Q: What does PET-OMat-S (machine-learned potential) give for In3AlP3As [Pmm2]?
A: The formation energy is -0.3 eV per atom.

Task: estimate the DFT (PBEsol) result for Ruddlesden-Popper Zn2K3F7 (biaxially strained by +0.8% in the (100) plane) (remark: without LO-TO splitting).
Answer: highest phonon wavenumber at q = 0 (without LO–TO splitting) 421 cm^-1

Task: estimate the HSE06+BSE result for MgGeAs2O8 [C2/m].
Answer: E_b^exc of the direct-exciton ground state 0.555 eV, energy of the first bright exciton 3.418 eV and real part of the complex refractive index at 589 nm with excitonic effects 1.866

Q: What does SCAN0 give for BaNaSb [F-43m]?
A: The calculated bandgap energy is 2.6 eV.

Q: What does DFT (PBEsol) give for CsClF6 [R-3] (-1.6% biaxial strain in the (0001) plane)?
A: The volume is 17 Å^3/atom.

Experiment gives RbCl (Fm-3m) a volume of 35.60 Å³/atom (diffraction).
Q: What does DFT (PBEsol) give for rocksalt rubidium chloride [Fm-3m]?
A: The volume is 35 Å^3/atom.

Task: estimate the rVV10 result for alpha-O [C2/m] (at 1.5 GPa) (remark: doubtful).
Answer: length of lattice vector b 4.986 Å, mean nearest-neighbour distance 1.226 Å, smallest first-neighbour distance of oxygen 1.226 Å, longest center-to-vertex distance in the O coordination polyhedron 1.226 Å and relative volume change -14.67 %

Q: What does PBEsol+D3(BJ) give for Zn2CdMg2Se5 [R3m]?
A: The volume is 25 Å^3/atom.

Q: What does DFT (PBEsol) give for CsIF2 [P63/mmc]?
A: The reciprocal of the direction-averaged inverse hole effective mass is 1.916 m_e, the second-order elastic constant C11 is 17.99 GPa, the second-order elastic constant C12 is 10.20 GPa, the second-order elastic constant C13 is 10.42 GPa and the second-order elastic constant C33 is 15.73 GPa.

Q: What does r2SCAN meta-GGA give for Mg3Hg2S5 [R3m]?
A: The volume is 24 Å^3/atom.

Q: What does DFT-LDA give for Cd2MgS2Te [P3m1]?
A: The volume is 26 Å^3/atom.

Task: estimate the r²SCAN+rVV10 result for HfSnS4 [P3m1] (+1.5% biaxial strain in the (0001) plane).
Answer: E(ε) − E(0) 5.154 meV per atom and mean in-plane stress σ_∥ (positive = tensile) 2.428 GPa